Calculated properties

Crystal  Space group  Theory  V/N [Å³ per atom]  measured
BaPd₂O₄  I4₁/a, no. 88  r2SCAN meta-GGA  14.6  -
NdZnSbO  P4/nmm, no. 129  r2SCAN meta-GGA  20.8  -
HP-bismuth sesquioxide  P31c, no. 159  r²SCAN+rVV10  15.5  Bi2O3 (P-421c): volume = 16.88 Å³/atom (diffraction)
defect chalcopyrite ZnGa2S4  I-4  r²SCAN+rVV10  20.6  -
dmitryivanovite (calcium monoaluminate)  -  r²SCANh  12.4  volume = 12.76 Å³/atom (diffraction)
MnNiSb₂  P3̄m1, no. 164  r2SCAN meta-GGA  19.3  -
LiPd₃In₄  R3̄m, no. 166  r2SCAN meta-GGA  17.6  -
ZnTi4N3  Cmcm  r2SCAN meta-GGA  11.0  -
PbSnTeSe  R3m, no. 160  r2SCAN meta-GGA  31.2  -
NiAs-type titanium monoantimonide  -  r²SCAN+rVV10  21.8  volume = 22.91 Å³/atom (diffraction)
MgZrO₃ (magnesium zirconium trioxide)  R3̄, no. 148  r2SCAN meta-GGA  11.6  -
CrAsO4  Pnma  r²SCAN+U  11.2  -
La₂Al₂Si₃  C2/m, no. 12  r2SCAN meta-GGA  23.2  -
YSb3Te6  P21/m  r²SCAN+D4  33.6  -
Li₂Ga₇  R3m, no. 160  r2SCAN meta-GGA  18.9  -
Ba₄CaCu₂V₄F₂₈  C2, no. 5  r²SCAN+U  14.1  -